{"compound": "Hf2TiVO8", "space_group": "Pmm2", "method": "LDA+U", "largest spin moment on one atom [μB]": 1.003}
{"compound": "CuMnO2", "space_group": "P-1", "method": "PBEsol+U", "largest spin moment on one atom [μB]": 3.805, "expt.": "ordered moment = 3.03 μB (triclinic low-temperature crednerite (C-1 setting), for Mn, 4 K, neutron powder diffraction)"}
{"compound": "K2PdCu2Cl8", "space_group": "C2/m", "method": "r2SCANh", "largest spin moment on one atom [μB]": 0.617}
{"compound": "RbPuCO5", "space_group": "P63/mmc", "method": "r2SCAN", "largest spin moment on one atom [μB]": 2.427}
{"compound": "Ag2CoI4", "space_group": "P-42m", "system": "120° spiral spin structure", "method": "HSE06", "largest spin moment on one atom [μB]": 2.618, "energy relative to the parallel start [meV per Co atom]": -0.452}
{"compound": "β-cobalt tetraborate", "system": "ferromagnetic (001) planes stacked antiferromagnetically", "method": "r2SCAN", "largest spin moment on one atom [μB]": 2.711}
{"compound": "AmO2 (americium(IV) oxide)", "space_group": "Fm-3m", "method": "PBEsol+SOC", "largest spin moment on one atom [μB]": 4.843, "largest orbital moment on one atom, in size [μB]": 1.611}
{"compound": "CsAgRuCl6", "space_group": "P312", "method": "r2SCAN+rVV10", "largest spin moment on one atom [μB]": 1.332}
{"compound": "H4CrO2I2", "space_group": "Pmna", "system": "pressurized to 2.5 GPa", "method": "revM06", "largest spin moment on one atom [μB]": 3.785, "median energy of the optical transitions [eV]": 11.77}
{"compound": "PrLuSe3", "space_group": "Cmcm", "method": "HSE06", "largest spin moment on one atom [μB]": 1.915}
{"compound": "MnNiTe", "space_group": "R3m", "system": "on the lattice of MnPdTe", "method": "HSE06", "largest spin moment on one atom [μB]": 4.410}
{"compound": "CeAuOS", "space_group": "Cmme", "system": "[010]–[001] shear strain: +1.8%", "method": "HSE06", "remark": "doubtful: the run may have ended in a false, metastable or unconverged electronic or spin state", "largest spin moment on one atom [μB]": 0.933}